Simulation summary

r²SCAN run on WMoN2 in Cc finished: volume per atom = 10.2 Å³/atom
GGA-PBEsol run on Nb4TaZrN6 in P3m1, #156, (0001) in-plane biaxial strain of -0.75% finished: volume per atom = 10.5 Å³/atom
SevenNet-0 (machine-learned potential) run on Tl2CsScF6 in I4/m, at 4 GPa finished: volume per atom = 19.2 Å³/atom
GFN1-xTB (tight binding) run on Ga3PAs2 in Cm, #8 finished: volume per atom = 23.5 Å³/atom
AM05 run on Li2SbBiO6 in R3, #146 finished: volume per atom = 12.4 Å³/atom
LDA run on SnAg3P7 in P21/m, #11 finished: volume per atom = 19.0 Å³/atom [measured: volume 19.82 Å³/atom (diffraction)]
PBE+D3(BJ) run on TaSSe in P2/m, #10 finished: volume per atom = 20.3 Å³/atom
r2SCAN+rVV10 run on ZrSi3O8 in Cmmm, #65 finished: volume per atom = 9.0 Å³/atom